Calculations on cubic lithium zinc antimonide with r2SCAN meta-GGA yield a density-of-states mass of the electrons of 1.27 mₑ, an electron mass in the lightest direction of 0.29 mₑ, an electron mass in the heaviest direction of 0.29 mₑ, an electrons' distance to the next band at their edge of 0.20 eV, a density-of-states mass of the holes of 0.97 mₑ and a hole mass in the lightest direction of 0.26 mₑ.
Calculations on tungsten(VI) oxide [#107] with r2SCAN+D4 yield a density-of-states mass of the electrons of 1.45 mₑ, an electrons' least distance to the next band, among the states near their edge of 3.72 eV, an electron mass in the lightest direction of 0.22 mₑ, an electrons' distance to the next band at their edge of 4.05 eV, a density-of-states mass of the holes of 4.48 mₑ and a holes' least distance to the next band, among the states near their edge of 1.11 eV. In the lab, WO3 (P21/c) shows an electron mass of 0.9 m_e (298 K, approximate value).
Calculations on BiBr6Cs2Tl [#225] with r2SCAN+rVV10 yield a density-of-states mass of the electrons of 0.92 mₑ, an electron mass in the lightest direction of 0.29 mₑ, an electron mass in the heaviest direction of 0.29 mₑ, an electrons' distance to the next band at their edge of 0.00 eV, a density-of-states mass of the holes of 0.15 mₑ and a hole mass in the lightest direction of 0.16 mₑ.
Calculations on Au3Rb3Sb2 [#166] with r2SCAN+rVV10 yield a density-of-states mass of the electrons of 0.40 mₑ, an electron mass in the lightest direction of 0.23 mₑ, an electron mass in the heaviest direction of 1.38 mₑ, an electrons' distance to the next band at their edge of 0.75 eV, a density-of-states mass of the holes of 2.76 mₑ and a hole mass in the lightest direction of 0.34 mₑ.
With r2SCAN+rVV10, we obtain for Bi4Br2Ru [#12] a density-of-states mass of the electrons of 0.92 mₑ, an electron mass in the lightest direction of 0.31 mₑ, an electron mass in the heaviest direction of 2.18 mₑ, an electrons' distance to the next band at their edge of 0.69 eV, a density-of-states mass of the holes of 7.00 mₑ and a hole mass in the lightest direction of 1.09 mₑ.
With r2SCAN meta-GGA, we obtain for tetragonal strontium bismuth tantalate a density-of-states mass of the electrons of 1.09 mₑ, an electron mass in the lightest direction of 0.34 mₑ, an electron mass in the heaviest direction of 7.56 mₑ, an electrons' distance to the next band at their edge of 0.02 eV, a density-of-states mass of the holes of 5.47 mₑ and a hole mass in the lightest direction of 2.98 mₑ.
With r2SCAN meta-GGA, we obtain for tritin tetroxide [#12] a density-of-states mass of the electrons of 1.41 mₑ, an electron mass in the lightest direction of 0.35 mₑ, an electron mass in the heaviest direction of 1.75 mₑ, an electrons' distance to the next band at their edge of 0.65 eV, a density-of-states mass of the holes of 1.31 mₑ and a hole mass in the lightest direction of 0.50 mₑ.
With r2SCAN meta-GGA, we obtain for BGaN2 [#166] a density-of-states mass of the electrons of 1.125 mₑ, an electron mass in the lightest direction of 0.436 mₑ, an electron mass in the heaviest direction of 0.559 mₑ, a least vertical distance from the electrons' band to the next, near its edge of 4.48 eV, a density-of-states mass of the holes of 3.791 mₑ and a hole mass in the lightest direction of 0.635 mₑ.
With r2SCAN+rVV10, we obtain for InSeTeY [#160] a density-of-states mass of the electrons of 2.35 mₑ, an electron mass in the lightest direction of 0.53 mₑ, an electron mass in the heaviest direction of 2.36 mₑ, an electrons' distance to the next band at their edge of 0.41 eV, a density-of-states mass of the holes of 0.21 mₑ and a hole mass in the lightest direction of 0.12 mₑ.
Calculations on silver selenite [#8] with r2SCAN meta-GGA yield a density-of-states mass of the electrons of 3.08 mₑ, an electron mass in the lightest direction of 1.46 mₑ, an electron mass in the heaviest direction of 4.14 mₑ, an electrons' distance to the next band at their edge of 2.36 eV, a density-of-states mass of the holes in r2SCAN of 3.30 mₑ and a hole mass in the lightest direction of 1.18 mₑ.
Calculations on r-BS [R-3m] with r2SCAN+rVV10 yield a density-of-states mass of the electrons of 2.84 mₑ, an electron mass in the lightest direction of 0.35 mₑ, an electron mass in the heaviest direction of 1.07 mₑ, an electrons' distance to the next band at their edge of 0.86 eV, a density-of-states mass of the holes of 0.93 mₑ and a hole mass in the lightest direction of 0.26 mₑ. Experimentally, it has a hole mass of 0.93 m_e (in the basal plane, 295 K, micro-ARPES).
Calculations on Br8GeLi6 [#225] with r2SCAN+rVV10 yield a density-of-states mass of the electrons of 1.39 mₑ, an electron mass in the lightest direction of 0.53 mₑ, an electron mass in the heaviest direction of 0.53 mₑ, an electrons' distance to the next band at their edge of 1.16 eV, a density-of-states mass of the holes of 6.78 mₑ and a hole mass in the lightest direction of 1.73 mₑ.
With r2SCAN+rVV10, we obtain for FeGaS4Tl2 [#5] a density-of-states mass of the electrons of 5.07 mₑ, an electron mass in the lightest direction of 4.14 mₑ, an electron mass in the heaviest direction of 8.48 mₑ, an electrons' distance to the next band at their edge of 0.11 eV, a density-of-states mass of the holes of 1.92 mₑ and a hole mass in the lightest direction of 0.93 mₑ.
With r2SCAN meta-GGA, we obtain for LiZn2GaO4 [Pc] a density-of-states mass of the electrons of 0.31 mₑ, an electron mass in the lightest direction of 0.31 mₑ, an electron mass in the heaviest direction of 0.33 mₑ, an electrons' distance to the next band at their edge of 3.98 eV, a density-of-states mass of the holes of 3.78 mₑ and a hole mass in the lightest direction of 2.43 mₑ.
Calculations on 2H delafossite silver aluminate with r2SCAN meta-GGA yield a density-of-states mass of the electrons of 0.65 mₑ, an electron mass in the lightest direction of 0.27 mₑ, an electron mass in the heaviest direction of 1.062 mₑ, an electrons' distance to the next band at their edge of 1.69 eV, a density-of-states mass of the holes of 17.366 mₑ and a hole mass in the lightest direction of 2.596 mₑ.
Calculations on LaPSe [#11] with r2SCAN meta-GGA yield a density-of-states mass of the electrons of 0.51 mₑ, an electron mass in the lightest direction of 0.32 mₑ, an electron mass in the heaviest direction of 0.66 mₑ, an electrons' distance to the next band at their edge of 0.68 eV, a density-of-states mass of the holes of 3.11 mₑ and a hole mass in the lightest direction of 1.67 mₑ.
With r2SCAN+rVV10, we obtain for BaS2Sn [#14] a density-of-states mass of the electrons of 1.06 mₑ, an electron mass in the lightest direction of 0.35 mₑ, an electron mass in the heaviest direction of 1.79 mₑ, an electrons' distance to the next band at their edge of 0.35 eV, a density-of-states mass of the holes of 0.87 mₑ and a hole mass in the lightest direction of 0.53 mₑ.
Calculations on Cd2O6TeZn [#14] with r2SCAN meta-GGA yield a density-of-states mass of the electrons of 0.23 mₑ, an electron mass in the lightest direction of 0.23 mₑ, an electron mass in the heaviest direction of 0.23 mₑ, an electrons' distance to the next band at their edge of 3.05 eV, a density-of-states mass of the holes of 6.53 mₑ and a hole mass in the lightest direction of 2.59 mₑ.
With r2SCAN+rVV10, we obtain for AgAlCd2Te4 [#121] a density-of-states mass of the electrons of 0.12 mₑ, an electron mass in the lightest direction of 0.13 mₑ, an electron mass in the heaviest direction of 0.13 mₑ, an electrons' distance to the next band at their edge of 1.16 eV, a density-of-states mass of the holes of 1.00 mₑ and a hole mass in the lightest direction of 0.60 mₑ.
Calculations on Pb2SiSe4 [P2/c] with r2SCAN meta-GGA yield a density-of-states mass of the electrons of 1.63 mₑ, an electron mass in the lightest direction of 0.65 mₑ, an electron mass in the heaviest direction of 2.33 mₑ, an electrons' distance to the next band at their edge of 0.59 eV, a density-of-states mass of the holes of 1.32 mₑ and a hole mass in the lightest direction of 0.13 mₑ.
With r2SCAN+rVV10, we obtain for AtBi2IS2 [#25] a density-of-states mass of the electrons of 0.73 mₑ, an electron mass in the lightest direction of 0.10 mₑ, an electron mass in the heaviest direction of 2.40 mₑ, an electrons' distance to the next band at their edge of 0.03 eV, a density-of-states mass of the holes of 2.37 mₑ and a hole mass in the lightest direction of 0.28 mₑ.
Calculations on GaITe [#31] with r2SCAN+rVV10 yield a density-of-states mass of the electrons of 0.64 mₑ, an electron mass in the lightest direction of 0.21 mₑ, an electron mass in the heaviest direction of 0.68 mₑ, an electrons' distance to the next band at their edge of 0.15 eV, a density-of-states mass of the holes of 1.56 mₑ and a hole mass in the lightest direction of 0.33 mₑ.
With r2SCAN+rVV10, we obtain for AlGe2Se [#164] a density-of-states mass of the electrons of 0.98 mₑ, an electron mass in the lightest direction of 0.30 mₑ, an electron mass in the heaviest direction of 0.44 mₑ, an electrons' distance to the next band at their edge of 0.69 eV, a density-of-states mass of the holes of 1.45 mₑ and a hole mass in the lightest direction of 0.30 mₑ.
With r2SCAN meta-GGA, we obtain for Li2O4PbSi [#121] a density-of-states mass of the electrons of 2.57 mₑ, an electron mass in the lightest direction of 0.73 mₑ, an electron mass in the heaviest direction of 0.99 mₑ, an electrons' distance to the next band at their edge of 1.51 eV, a density-of-states mass of the holes of 3.26 mₑ and a hole mass in the lightest direction of 0.83 mₑ.
Calculations on Ba2FeNbO6 [P4/mmm] with r2SCAN meta-GGA yield a density-of-states mass of the electrons of 6.26 mₑ, an electron mass in the lightest direction of 1.70 mₑ, an electrons' distance to the next band at their edge of 0.30 eV, a density-of-states mass of the holes of 3.60 mₑ, a hole mass in the lightest direction of 0.41 mₑ and a hole mass in the heaviest direction of 6.58 mₑ.
With r2SCAN meta-GGA, we obtain for Pb2InTaO6 [R3] a density-of-states mass of the electrons of 0.83 mₑ, an electron mass in the lightest direction of 0.37 mₑ, an electron mass in the heaviest direction of 0.41 mₑ, an electrons' distance to the next band at their edge of 1.21 eV, a density-of-states mass of the holes of 4.96 mₑ and a hole mass in the lightest direction of 1.33 mₑ.
Calculations on Cd2LaSe4Tl [#164] with r2SCAN+rVV10 yield a density-of-states mass of the electrons of 0.19 mₑ, an electron mass in the lightest direction of 0.14 mₑ, an electron mass in the heaviest direction of 0.40 mₑ, an electrons' distance to the next band at their edge of 1.69 eV, a density-of-states mass of the holes of 2.87 mₑ and a hole mass in the lightest direction of 0.65 mₑ.
With r2SCAN meta-GGA, we obtain for TlSbS2 [Cm] a density-of-states mass of the electrons of 0.22 mₑ, an electron mass in the lightest direction of 0.18 mₑ, an electron mass in the heaviest direction of 0.38 mₑ, an electrons' distance to the next band at their edge of 1.48 eV, a density-of-states mass of the holes of 0.29 mₑ and a hole mass in the lightest direction of 0.23 mₑ.
With r2SCAN+rVV10, we obtain for HgS4Tl2Zn [#156] a density-of-states mass of the electrons of 0.14 mₑ, an electron mass in the lightest direction of 0.09 mₑ, an electron mass in the heaviest direction of 0.18 mₑ, an electrons' distance to the next band at their edge of 1.66 eV, a density-of-states mass of the holes of 2.42 mₑ and a hole mass in the lightest direction of 0.41 mₑ.
With r2SCAN+rVV10, we obtain for Ga2Te3 [Imm2] a density-of-states mass of the electrons of 0.72 mₑ, an electron mass in the lightest direction of 0.16 mₑ, an electron mass in the heaviest direction of 0.79 mₑ, an electrons' distance to the next band at their edge of 0.25 eV, a density-of-states mass of the holes of 1.06 mₑ and a hole mass in the lightest direction of 0.25 mₑ. As measured, Ga2Te3 (α, cubic, F-43m) has an electron mass of 0.39 m_e and a hole mass of 0.23 m_e.
With r2SCAN meta-GGA, we obtain for CuAlGeSiAs4 [I-4] a density-of-states mass of the electrons of 0.48 mₑ, an electron mass in the lightest direction of 0.42 mₑ, an electron mass in the heaviest direction of 0.54 mₑ, an electrons' distance to the next band at their edge of 0.35 eV, a density-of-states mass of the holes of 1.00 mₑ and a hole mass in the lightest direction of 0.35 mₑ.
Calculations on Ba2O3Pd [#71] with r2SCAN meta-GGA yield a density-of-states mass of the electrons of 1.24 mₑ, an electron mass in the lightest direction of 0.17 mₑ, an electron mass in the heaviest direction of 6.50 mₑ, an electrons' distance to the next band at their edge of 2.41 eV, a density-of-states mass of the holes of 4.08 mₑ and a hole mass in the lightest direction of 1.09 mₑ.